At the PET-OMAD-S (machine-learned potential) level, AlAuIn4Se8 (space group No. 111) (remark: without LO-TO splitting) shows a top optical phonon of 353 cm-1. According to B3PW91, CLi2N2 (space group No. 139) has a calculated band gap of 5.51 eV. At the LDA (VWN) level, B2PSb (space group No. 12) shows a density of states within about 0.2 eV of the Fermi level of 0.389 states/eV per atom and a mean Fermi velocity of 9.910 10⁵ m/s. At the MACE-MPA-0 (machine-learned potential) level, HfFe4Au (space group F-43m) shows a shear modulus (Hill average) of 78.81 GPa, a Young's modulus (Hill average) of 205.6 GPa, an elastic constant C11 of 271.2 GPa, an elastic constant C12 of 127.6 GPa, an elastic constant C44 of 83.85 GPa and a Poisson's ratio (Hill average) of 0.305. According to PET-OMAD-S (machine-learned potential), Ge2Nb (space group No. 139) (on the lattice of WGe2) has a lowest optical phonon at the zone centre (negative if imaginary) of 186.6 cm⁻¹. According to optB86b-vdW, Co3GeRuSi3 (space group No. 146) has a density of states within about 0.2 eV of the Fermi level of 0.583 states/eV per atom, a spin polarisation near the Fermi level of -39.30 % and a largest spin moment on one atom of 0.282 μB. According to PBEsol, CsH2N (space group No. 1) has a volume of 18.5 Å³/atom. At the HSE06 level, GeO8SiSr4 (space group No. 22) (+0.75% shear strain between [100] and [001]) shows a lowest optical phonon at the zone centre (negative if imaginary) of 72.73 cm⁻¹. According to revTPSS, NbO4Ru (space group No. 65) (remark: doubtful: a missing or small moment may come from starting with too little spin, or none) has a calculated band gap of 0.00 eV. According to r²SCANh, Ga5InSb6 (space group No. 156) has a calculated smallest direct gap of 0.510 eV. At the PBEsol level, Au2Ti (space group No. 129) shows a volume of 16.7 Å³/atom. Experiment gives Au2Ti (I4/mmm) a volume of 16.74 Å³/atom (diffraction). According to r²SCAN+rVV10, Mg2NbPd3 (space group No. 123) (+2% biaxial strain in the (100) plane, other dimensions held) has a density of states within about 0.2 eV of the Fermi level of 0.417 states/eV per atom.